Experimentally, ZrSiO4 (zircon, I41/amd) has a formation enthalpy of -486 kcal/mol (298 K).
Task: estimate the SevenNet-0 (machine-learned potential) result for ZrSiO4 (space group P2).
Answer: E_f -2.97 eV atom⁻¹

Q: What does PBEsol give for sulvanite-type Cu3VSe4?
A: The E_f is -0.46 eV atom⁻¹.

Task: estimate the r2SCAN result for InTaO4 (space group #63) (remark: doubtful: it includes the strain energy of another functional's geometry).
Answer: E_f -2.46 eV atom⁻¹

Task: estimate the PBE result for CsRbY2Cd2N4 (space group #16) (remark: doubtful: it includes the strain energy of another functional's geometry).
Answer: E_f -0.20 eV atom⁻¹

Q: What does PBE+D3(BJ) give for a sheet of Ge2SiP3 (space group #8) (1 layer thick)?
A: The E_f is 0.03 eV atom⁻¹.

Q: What does LDA give for a sheet of MgSn2GeO4 (space group #6) (1 layer thick) (remark: doubtful: it includes the strain energy of another functional's geometry)?
A: The E_f is -1.68 eV atom⁻¹.

When Cs2GeCl6 (Fm-3m) is measured, the formation enthalpy is -1451 kJ/mol (single crystal, 298 K).
Task: estimate the PET-OMat-S (machine-learned potential) result for Cs2GeCl6 (space group Fm-3m).
Answer: E_f -1.61 eV atom⁻¹

Task: estimate the r2SCAN+D4 result for Cu3AgBr4 (space group #215).
Answer: E_f -0.45 eV atom⁻¹

Task: estimate the PBEsol result for SnGeSi2O8 (space group #6).
Answer: E_f -2.20 eV atom⁻¹

Task: estimate the PBEsol result for ZrTiN2 (space group #123) (remark: doubtful: it includes the strain energy of another functional's geometry).
Answer: E_f -1.88 eV atom⁻¹

Q: What does PET-OMat-S (machine-learned potential) give for HfZrC2 (space group R-3m)?
A: The E_f is -0.96 eV atom⁻¹.

Q: What does PBE give for BaSrZrTiO6 (space group Pmm2)?
A: The E_f is -3.20 eV atom⁻¹.

When ZrN (Fm-3m) is measured, the formation enthalpy is -87 kcal/mol (298 K).
Task: estimate the WC result for rock salt ZrN (remark: doubtful: it includes the strain energy of another functional's geometry).
Answer: E_f -2.17 eV atom⁻¹

Q: What does PET-OMAD-S (machine-learned potential) give for La6In8GaGe (space group #87)?
A: The E_f is -0.57 eV atom⁻¹.

Experimentally, CrP (Pnma) has a formation enthalpy of -124.2 kJ/mol (298.15 K, chemical vapour transport equilibria).
Task: estimate the PBEsol result for MnP-type CrP (space group Pnma).
Answer: E_f -0.65 eV atom⁻¹

Task: estimate the r2SCAN+D4 result for Sb2SeTe2 (space group #160) (remark: doubtful: it includes the strain energy of another functional's geometry).
Answer: E_f -0.18 eV atom⁻¹

Experimentally, MoC (P-6m2) has a formation enthalpy of -8.4 kJ/mol, or -0.0435 eV/atom (simple hexagonal, 298 K).
Task: estimate the PBEsol result for WC-type MoC.
Answer: E_f -0.22 eV atom⁻¹

Task: estimate the r2SCAN result for Cd3HgSTe3 (space group #160).
Answer: E_f -0.50 eV atom⁻¹

As measured, SiC (cubic, beta, F-43m) has a formation enthalpy of -65.3 kJ/mol, or -0.338 eV/atom (298.15 K).
Q: What does r2SCAN give for SiC (space group #194) (remark: doubtful: it includes the strain energy of another functional's geometry)?
A: The E_f is 0.54 eV atom⁻¹.

Task: estimate the rSCAN result for HfSeTe (space group P3m1) (remark: doubtful: it includes the strain energy of another functional's geometry).
Answer: E_f -1.25 eV atom⁻¹

Q: What does PBE give for Cd5S3Se2 (space group #160) (remark: doubtful: it includes the strain energy of another functional's geometry)?
A: The E_f is -0.64 eV atom⁻¹.

Q: What does PET-OMAD-S (machine-learned potential) give for Al4PBi2Sb (space group #156)?
A: The E_f is -0.04 eV atom⁻¹.

Q: What does PBE give for La3YO6 (space group P3m1) (remark: doubtful: it includes the strain energy of another functional's geometry)?
A: The E_f is -3.34 eV atom⁻¹.

Q: What does PBE give for Pb4S3Se (space group #166)?
A: The E_f is -0.55 eV atom⁻¹.

Task: estimate the PBEsol result for YCo4B (space group #191).
Answer: E_f -0.33 eV atom⁻¹

Task: estimate the LAK result for In2GaAl3P6 (space group #157) (remark: doubtful: it includes the strain energy of another functional's geometry).
Answer: E_f -0.60 eV atom⁻¹

Experiment gives InP (F-43m) a formation enthalpy of -88.7 kJ/mol (298 K).
Q: What does PBEsol give for wurtzite InP (space group #186) (remark: doubtful: it includes the strain energy of another functional's geometry)?
A: The E_f is -0.19 eV atom⁻¹.

Task: estimate the PBE result for HfNb3S8 (space group #164) (remark: doubtful: it includes the strain energy of another functional's geometry).
Answer: E_f -1.18 eV atom⁻¹

Q: What does PBE+D3(BJ) give for HfPt2Se6 (space group #12)?
A: The E_f is -0.64 eV atom⁻¹.

Task: estimate the MACE-MPA-0 (machine-learned potential) result for Ba2SnPbZr4O12 (space group #38).
Answer: E_f -2.98 eV atom⁻¹

In experiments on Li2O (Fm-3m), the formation enthalpy is -142.4 kcal/mol (fluorite type, 298 K).
Task: estimate the PBE result for α-Li2O.
Answer: E_f -1.87 eV atom⁻¹

Q: What does PET-MAD-S 1.6 (machine-learned potential) give for Tl3GeF7 (space group #127)?
A: The E_f is -2.37 eV atom⁻¹.